vdW-DF predicts that wurtzite MgO (No. 186) (-1.5% equibiaxial strain in (112̄0)) (remark: without LO-TO splitting) has an ω_max(Γ) of 519 cm^-1. Measurements on unstrained MgO (rocksalt, Fm-3m) find a highest zone-centre phonon of 396 cm⁻¹ (single crystal, 300 K, infrared spectroscopic ellipsometry).

DFT-PBEsol gives cubic SrZrO3 (Pm-3m) (remark: without LO-TO splitting) an ω_max(Γ) of 570 cm^-1.